Computed values

Calculations on lithium aluminate (P3m1) with r2SCAN yield a formation energy of -2.9 eV/atom. In the lab, LiAlO2 (P41212) shows a formation enthalpy of -1190 kJ/mol (298 K, Kubaschewski's thermochemical tables).
Calculations on LaPdIn₄ (Cmcm) with r2SCAN yield a density of 8.08 g/cm³, an energy above competing phases of -14 meV/atom, a cohesive energy of 3.57 eV/atom and a states at Fermi level of 0.32 per eV per atom.
With PBE, from the Fermi surface, we obtain for Mn₂Fe₂N (P4/mmm) a mean plasma frequency of 2.72 eV.
Calculations on Bi₃SnO₇ (P1) (non-spin-polarized) with r²SCAN+rVV10 yield a formation energy of -1.5 eV/atom.